GaB5N5P (P3m1), under biaxial strain of +2.4% in the (0001) plane, other dimensions fixed / GFN1-xTB (tight binding) (remark: doubtful: it relaxed to a cell whose proportions differ from the given one's by over 8%) / calculated band gap 0.00 eV
SnSi3Ge4 (Amm2), -1.2% uniaxial strain along [010] / GFN1-xTB (tight binding) / volume 24.0 Å³ per atom
Li3Na2F5 (I4/mmm), under biaxial strain of +1.5% in the (001) plane / PW91 / mean electron mass 0.78 electron masses
Bi2NbAlCl2 (P2/m) / r²SCAN+rVV10 / volume 25.2 Å³ per atom
MnIn2O4 (Fd-3m) / PBE / net moment 0.00 μB per atom
Ca3BN3 (P4/mmm), +2.25% [100] uniaxial strain / LDA (remark: doubtful) / hole mass (harmonic mean over directions) 0.608 m_e
GeSi4C5 (I-4), -3% [110] uniaxial strain / HSE06 / calculated band gap 1.96 eV
VBiPb2O6 (P4/mmm) / PBEsol (remark: not the ground state) / energy of formation -1.37 eV per atom
Bi2EuO4Br (P4/mmm), under biaxial strain of -2.4% in the (001) plane / PBE / volume 17.8 Å³ per atom [experimental value: unstrained Bi2EuO4Br (P4/mmm): volume = 17.46 Å³/atom (diffraction)]
GaMnSe2Br (P2/m) / MS2 (remark: not the ground state) / volume 24.8 Å³ per atom
GaNaSeTe (P3m1), at the lattice parameters of InGaSeTe / PBE+D3(BJ) / density of states within about 0.2 eV of the Fermi level 0.626 states/eV per atom
MoBr3 (P63/mcm) / LDA / density of states within about 0.2 eV of the Fermi level 0.254 states/eV per atom / spin polarisation near the Fermi level 44.08 % / largest spin moment on one atom 1.620 μB
InTe (P63/mmc), at the lattice parameters of InSe / r²SCAN+D3(BJ)-ATM / calculated smallest direct gap 1.732 eV [experimental value: unstrained InTe (I4/mcm): band gap = 0.22 eV (polycrystal, optical absorption)]
Cu2AgNi (I-4m2), -1.2% [110] uniaxial strain / r2SCAN / density of states within about 0.2 eV of the Fermi level 0.448 states/eV per atom / mean Fermi velocity 6.132 10⁵ m/s / energy relative to the unstrained cell 0.874 meV/atom / uniaxial stress, positive in tension -1.770 GPa
PtS2, sheet / GLLB-SC / calculated smallest direct gap 2.859 eV
RuAl2 (P4/mmm) / MS2 / volume 16.7 Å³ per atom